rev-vdW-DF2 run on germanium diselenide (GeSe2) in R-3m, rhombohedral, at the lattice parameters of HfSe2 finished: near-Fermi-level density of states (DOS, window half-width ≈ 0.2 eV) = 0.594 states/eV per atom, mean carrier speed at the Fermi energy = 2.788 10⁵ m/s
GGA-PBEsol run on TaIr2In in P4/mmm, tetragonal finished: near-Fermi-level density of states (DOS, window half-width ≈ 0.2 eV) = 0.766 states/eV per atom, mean carrier speed at the Fermi energy = 3.912 10⁵ m/s
MS-B86bl run on InSe2 in P-3m1 finished: near-Fermi-level density of states (DOS, window half-width ≈ 0.2 eV) = 0.630 states/eV per atom, mean carrier speed at the Fermi energy = 5.831 10⁵ m/s
r2SCAN+rVV10 run on TaPt2SSe5 in P3m1 finished: near-Fermi-level density of states (DOS, window half-width ≈ 0.2 eV) = 0.241 states/eV per atom, shear modulus (VRH average) = 26.48 GPa, Hill Young's modulus E_H = 65.95 GPa, elastic stiffness c11 = 154.0 GPa, elastic stiffness c12 = 47.02 GPa, elastic stiffness c13 = 21.89 GPa
HISS run on Co3CuAg4 in P3m1 finished: near-Fermi-level density of states (DOS, window half-width ≈ 0.2 eV) = 0.230 states/eV per atom, spin polarisation near the Fermi level = -11.80 %, highest spin magnetic moment among all atomic sites = 2.301 μB
GGA-PBEsol run on Ni7Ag2 in P-62m, hexagonal, at the lattice parameters of Ni7Cu2 finished: near-Fermi-level density of states (DOS, window half-width ≈ 0.2 eV) = 1.593 states/eV per atom, spin polarisation near the Fermi level = -76.48 %, shear modulus (VRH average) = 48.98 GPa, Hill Young's modulus E_H = 139.8 GPa, elastic stiffness c11 = 419.7 GPa, elastic stiffness c12 = 335.1 GPa
r²SCAN run on MoIr3Co2 in P-6m2, on the lattice of MoCu3Co2 finished: near-Fermi-level density of states (DOS, window half-width ≈ 0.2 eV) = 0.703 states/eV per atom, spin polarisation near the Fermi level = -26.62 %, highest spin magnetic moment among all atomic sites = 1.913 μB
r²SCAN run on molybdenum mononitride (MoN) in P6_3/mmc, hexagonal finished: near-Fermi-level density of states (DOS, window half-width ≈ 0.2 eV) = 0.357 states/eV per atom, shear modulus (VRH average) = 219.4 GPa, Hill Young's modulus E_H = 549.8 GPa, elastic stiffness c11 = 622.5 GPa, elastic stiffness c12 = 228.3 GPa, elastic stiffness c13 = 221.1 GPa; vs measured: MoN (P63mc): shear modulus 190 GPa (ultrasonic sound velocities)
GGA-PBEsol run on BaIrGeO6 in P312, trigonal, under biaxial strain of -1% in the (0001) plane finished: near-Fermi-level density of states (DOS, window half-width ≈ 0.2 eV) = 0.603 states/eV per atom, spin polarisation near the Fermi level = 32.69 %, highest spin magnetic moment among all atomic sites = 1.030 μB
GGA-PBEsol run on CaMnAs in P4/nmm, tetragonal, 4.5 GPa finished: near-Fermi-level density of states (DOS, window half-width ≈ 0.2 eV) = 0.388 states/eV per atom, spin polarisation near the Fermi level = 7.71 %, shear modulus (VRH average) = 55.73 GPa, Hill Young's modulus E_H = 140.1 GPa, elastic stiffness c11 = 170.9 GPa, elastic stiffness c12 = 95.47 GPa
optB88-vdW run on LaPtGa5 in P4/mmm, tetragonal (remark: doubtful) finished: near-Fermi-level density of states (DOS, window half-width ≈ 0.2 eV) = 0.438 states/eV per atom
GGA-PBEsol run on Cr5Si in P-3m1, trigonal finished: near-Fermi-level density of states (DOS, window half-width ≈ 0.2 eV) = 0.778 states/eV per atom
GGA-PBEsol run on Ba2CaTaS6 in C2/m finished: near-Fermi-level density of states (DOS, window half-width ≈ 0.2 eV) = 0.607 states/eV per atom
LDA run on TiMoPtSi3 in Amm2, orthorhombic finished: near-Fermi-level density of states (DOS, window half-width ≈ 0.2 eV) = 0.586 states/eV per atom
r²SCAN run on CoAgBi6 in R-3 finished: near-Fermi-level density of states (DOS, window half-width ≈ 0.2 eV) = 0.668 states/eV per atom, elastic stiffness c11 = 54.69 GPa, elastic stiffness c12 = 78.00 GPa, elastic stiffness c13 = 42.84 GPa, elastic stiffness c33 = 65.33 GPa, elastic stiffness c44 = 19.18 GPa
AM05 run on Au5Ag in P-62m, hexagonal finished: near-Fermi-level density of states (DOS, window half-width ≈ 0.2 eV) = 0.289 states/eV per atom
HSE06 run on Mn6SiGeC2 in I-42m, tetragonal, under biaxial strain of +2% in the (001) plane (remark: doubtful: it relaxed to a cell whose proportions differ from the given one's by over 8%) finished: near-Fermi-level density of states (DOS, window half-width ≈ 0.2 eV) = 0.329 states/eV per atom, spin polarisation near the Fermi level = -35.15 %, highest spin magnetic moment among all atomic sites = 3.904 μB, strain energy = 7.647 meV/atom, mean in-plane stress σ_∥ (positive = tensile) = 4.212 GPa
OFR2 run on LaRu2Ge in Cmcm finished: near-Fermi-level density of states (DOS, window half-width ≈ 0.2 eV) = 0.682 states/eV per atom
GGA-PBEsol run on CrSn in P213, on the lattice of CrGe finished: near-Fermi-level density of states (DOS, window half-width ≈ 0.2 eV) = 0.942 states/eV per atom, spin polarisation near the Fermi level = 21.38 %, highest spin magnetic moment among all atomic sites = 0.684 μB
HSE06 run on NbWMoTe6 in P3m1, trigonal finished: near-Fermi-level density of states (DOS, window half-width ≈ 0.2 eV) = 0.280 states/eV per atom
vdW-DF-cx run on Hf4N3 in R-3m, rhombohedral finished: near-Fermi-level density of states (DOS, window half-width ≈ 0.2 eV) = 0.396 states/eV per atom
AM05 run on TiAl5TaMn2 in Cm, monoclinic finished: near-Fermi-level density of states (DOS, window half-width ≈ 0.2 eV) = 0.697 states/eV per atom
HSE06 run on Cu2Zn3Ga3 in R32, rhombohedral finished: near-Fermi-level density of states (DOS, window half-width ≈ 0.2 eV) = 0.131 states/eV per atom
mBEEF run on InGa4P2N2Sb in Cm, monoclinic, 2.5 GPa finished: near-Fermi-level density of states (DOS, window half-width ≈ 0.2 eV) = 0.105 states/eV per atom
LDA run on Sc2IrCo in P4/mmm (remark: doubtful: the smearing may have much effect on the result) finished: near-Fermi-level density of states (DOS, window half-width ≈ 0.2 eV) = 0.434 states/eV per atom, mean carrier speed at the Fermi energy = 4.149 10⁵ m/s, highest spin magnetic moment among all atomic sites = 0.000 μB
GGA-PBEsol run on Sc4SeS4 in C2/m finished: near-Fermi-level density of states (DOS, window half-width ≈ 0.2 eV) = 0.420 states/eV per atom
r²SCAN run on Zr2FeSi2 in C2/m, monoclinic, uniaxial strain ε = -1% along [001] finished: near-Fermi-level density of states (DOS, window half-width ≈ 0.2 eV) = 0.470 states/eV per atom, strain energy = 1.218 meV/atom, tension-positive uniaxial stress = -2.562 GPa
r²SCAN run on UGeSe in I4/mmm, tetragonal finished: near-Fermi-level density of states (DOS, window half-width ≈ 0.2 eV) = 1.883 states/eV per atom, spin polarisation near the Fermi level = 90.04 %, highest spin magnetic moment among all atomic sites = 2.036 μB; vs measured: ordered moment 0.3 μB (UGeTe type, for U)
vdW-DF-C09 run on Au2InBi in P4/mmm, tetragonal, uniaxial strain ε = -2.25% along [100] finished: near-Fermi-level density of states (DOS, window half-width ≈ 0.2 eV) = 0.437 states/eV per atom
r²SCAN run on Ba2RuZnO6 in Fm-3m, cubic (remark: not the ground state) finished: near-Fermi-level density of states (DOS, window half-width ≈ 0.2 eV) = 0.503 states/eV per atom, spin polarisation near the Fermi level = 100 %, highest spin magnetic moment among all atomic sites = 1.189 μB
SOGGA run on MgZnLa2In2 in Immm, orthorhombic finished: near-Fermi-level density of states (DOS, window half-width ≈ 0.2 eV) = 1.010 states/eV per atom
LDA run on Ti5Zn3 in Cmmm, orthorhombic finished: near-Fermi-level density of states (DOS, window half-width ≈ 0.2 eV) = 1.059 states/eV per atom